- chalcopyrite AlGaP2, neutral missing Al atom, 32-atom cell, from the pure elements: DFT-LDA (remark: doubtful: it includes the strain energy of another functional's geometry) defect formation enthalpy ΔHf 4.92 eV
- orthorhombic AlYSc2N4 [Pmmm]: vdW-DF-C09 calculated Eg 0.18 eV
- SnPtS4 [P2/m]: SevenNet-l3i5+D3(BJ) (machine-learned potential) incompressibility 43 GPa
- (11-20)-oriented rhombohedral SnPbO2 surface [R3m], 7.6 Å film: DFT (PBEsol) conduction band minimum below the vacuum level 3.34 eV
- monoclinic CoMnSb4 [P2/m]: DFT (PBEsol) lattice parameter a 5.688 Å, b 3.293 Å, c-axis lattice parameter 6.469 Å, crystallographic density Dx 8.234 g/cm³, average nearest-neighbor distance 2.536 Å, conventional-cell β 90.05 °
- rhombohedral ZrHfCd2O6 [R3]: MACE-MPA-0 (machine-learned potential) Voigt–Reuss–Hill shear modulus 66.08 GPa, isotropic Young's modulus in the Voigt–Reuss–Hill (VRH) scheme 174.7 GPa, max. Γ phonon freq. (computed cell) 720.0 cm^-1, ΔE_mix vs. R3c CdZrO3 and R3c CdHfO3 1.179 meV per atom, Poisson's ratio from the Hill-averaged bulk and shear moduli 0.322, longitudinal wave speed cL in a polycrystal 5.837 km/s
- (001)-oriented orthorhombic IrNbSi surface [Pnma], 7.3 Å film: revPBE density of electronic states g(E) within roughly 0.2 eV on either side of the Fermi level 0.749 states/eV per atom
- W3MoB8 [P3m1]: revTPSS ΔEf -0.41 eV/atom
- (001)-oriented tetragonal Ni4LuP2 surface [P42/mnm], 5.3 Å film: DFT (PBE) calculated Eg 0.00 eV; vs observed: bulk Ni4LuP2 (P42/mnm): band gap 0 eV (a metal, no gap)
- tetragonal actinium oxybromide [P4/nmm]: DFT-LDA volume 21.9 Å3/atom; vs observed: volume 22.62 Å³/atom (diffraction)
- HfC [I4/mmm], neutral Hf vacancy, under +1% of biaxial strain in the (001) plane, 32-atom cell: DFT (PBEsol) average outward displacement of the defect's nearest neighbors 0.099 Å, largest atomic shift in the host crystal 0.104 Å
- Al2PSb [R3m], (11-20) surface, 16.6 Å film: LAK conduction band minimum below the vacuum level 4.00 eV
- orthorhombic Mo3WTe8 [Pmm2], neutral Mo antisite on the Te site (site 3 of 4), 24-atom cell: rev-vdW-DF2 calculated widest band gap in the vicinity of the Fermi level 0.281 eV, calculated E_gap (HOMO-LUMO) 0.000 eV
- (110)-oriented chalcopyrite silver gallium sulfide surface, 8.0 Å film: PBE+D3(BJ) (remark: doubtful: it includes the strain energy of another functional's geometry) surface energy 0.62 J m-2
- (010)-oriented monoclinic IrTiSi2 surface [P21/m], 4.0 Å film: r2SCAN meta-GGA density of electronic states g(E) within roughly 0.2 eV on either side of the Fermi level 0.489 states/eV per atom
- SrRuO3 [Pnma], (001) surface, 5.6 Å film: DFT (PBE) net magnetic moment μ 0.39 μB/atom
- rhombohedral GaInSc2O6 [R3]: DFT (PBE) (remark: doubtful: it includes the strain energy of another functional's geometry) ΔE_mix vs. R32 ScInO3 and R32 ScGaO3 -1.624 meV per atom
- trigonal ZnCd2S2Se [P3m1], neutral missing Cd atom (site 1 of 4), 36-atom cell: DFT (PBEsol) average outward displacement of the defect's nearest neighbors -0.159 Å, largest atomic shift in the host crystal 0.192 Å
- Si5C3SnGe [Cm]: r2SCAN meta-GGA crystallographic density Dx 4.106 g/cm³, average nearest-neighbor distance 1.990 Å, lattice parameter a 12.73 Å, b 3.187 Å, c-axis lattice parameter 9.112 Å, conventional-cell β 126.4 °
- (11-20)-oriented indium nitride surface, 10.7 Å film: r2SCAN meta-GGA ionization potential 5.42 eV
- bct indium, substitutional Ge dopant, 1 in 27: DFT (PBE) density of electronic states g(E) within roughly 0.4 eV on either side of the Fermi level 0.389 states/eV per atom
- (111)-oriented cubic Pt3Gd surface [Pm-3m], 11.8 Å film: r2SCAN meta-GGA density of electronic states g(E) within roughly 0.2 eV on either side of the Fermi level 0.807 states/eV per atom, spin polarization near the Fermi level 7.24 %, largest on-site spin moment 7.034 μB
- monoclinic AlGa2InO6 [Cm]: DFT (PBEsol) lattice parameter a 12.32 Å, b 3.073 Å, c-axis lattice parameter 5.986 Å
- orthorhombic AuLa [Cmcm], La-site Y, 1 in 12: r2SCAN meta-GGA substitution energy -0.02 eV
- (100)-oriented tetragonal Al5V2 surface [P4/mbm], 9.0 Å film: DFT (PBEsol) work function 4.25 eV
- In6TeSSe4 [Cm]: PET-OMat-S+D3(BJ) (machine-learned potential) volume 26.3 Å3/atom
- Bi3SbAs2Se3Te6, ultrathin sheet: r2SCAN meta-GGA (remark: doubtful) conduction band minimum below the vacuum level 4.99 eV
- rhombohedral GaScO3 [R3c]: DFT (PBE) crystallographic density Dx 4.929 g/cm³, average nearest-neighbor distance 1.976 Å, mean bond length at the Sc site for 6-fold coordination 2.129 Å, mean bond length at the Ga site for 6-fold coordination 2.050 Å
- ZrN [Cmcm], under +2.25% of biaxial strain in the (10-10) plane: DFT (PBE) density of electronic states g(E) within roughly 0.4 eV on either side of the Fermi level 0.305 states/eV per atom
- trigonal HfSSe [P3m1], neutral missing S atom, under +1.5% of biaxial strain in the (0001) plane, 27-atom cell: PBE+D3(BJ) calculated widest band gap in the vicinity of the Fermi level 1.001 eV, calculated E_gap (HOMO-LUMO) 0.000 eV
- 2H-tungsten disulfide, W-site vanadium, under +4.5% of biaxial strain in the (0001) plane, 1 in 8: PBE+D3(BJ) substitution energy -0.23 eV
- orthorhombic FeMn3NbTi [Cmc21]: DFT-LDA crystallographic density Dx 8.318 g/cm³, average nearest-neighbor distance 2.412 Å, lattice parameter a 4.580 Å, b 8.244 Å, c-axis lattice parameter 7.644 Å, mean bond length at the Fe site for 6-fold coordination 2.367 Å